DFT results

Sr2PtRh3 [R-3m, no. 166] / PBEsol / elastic constant C33 222.0 GPa / elastic constant C44 59.09 GPa / intraband plasma frequency ωp (isotropic average) 4.201 eV / ωp (basal plane) 4.199 eV / free-carrier plasma energy in the c direction 4.204 eV / ρ0λ averaged over transport directions 12.82 10⁻¹⁶ Ω m²
Na3H2At [I4/mmm, no. 139], ε_biax = -2% in the (001) plane / r2SCAN / energy difference ΔE with respect to the unstrained lattice 3.086 meV/atom / mean biaxial stress (tension positive) -1.234 GPa
MnFeSi8 [Cmmm, no. 65] / SevenNet-0 (machine-learned potential) (remark: without LO-TO splitting) / highest phonon wavenumber at q = 0 (without LO–TO splitting) 386 1/cm
MgNiCuZn [F-43m, no. 216], under 7.5 GPa / WC / calculated VBM–CBM gap 0.00 eV
Zr2Co [I4/mcm, no. 140] / optB86b-vdW (remark: doubtful: it includes the strain energy of another functional's geometry) / formation energy from the elements -0.29 eV per atom [experiment: formation enthalpy = -79.3 kJ/mol (by direct synthesis calorimetry)]
MgPbF6 [Fm-3m, no. 225] / PET-MAD-S 1.6 (machine-learned potential) (remark: without LO-TO splitting) / highest phonon wavenumber at q = 0 (without LO–TO splitting) 621 1/cm
Sn3PbTe4 [Pm-3m, no. 221] / rVV10+SOC / V/N 34.2 A^3/atom
KSrBiBr6 [P312, no. 149] / PET-OMAD-S (machine-learned potential) / bulk modulus K 11 GPa
Ag2GaBO4 [I-4], +1.5% biaxial strain in the (001) plane / HSE06 (remark: without LO-TO splitting) / highest phonon wavenumber at q = 0 (without LO–TO splitting) 883 1/cm
Ag2ZnSiS4 [Pc, no. 7] / DD-r2SCANH / calculated VBM–CBM gap 3.29 eV [experiment: band gap = 3.28 eV (monoclinic, direct)]
Nb2V3Ni [R-3m, no. 166] / HSE06 / V/N 14.3 A^3/atom
rock-salt InP [Fm-3m, no. 225] / TASK / calculated VBM–CBM gap 0.00 eV [experiment: InP (F-43m): band gap = 1.35 eV (300 K)]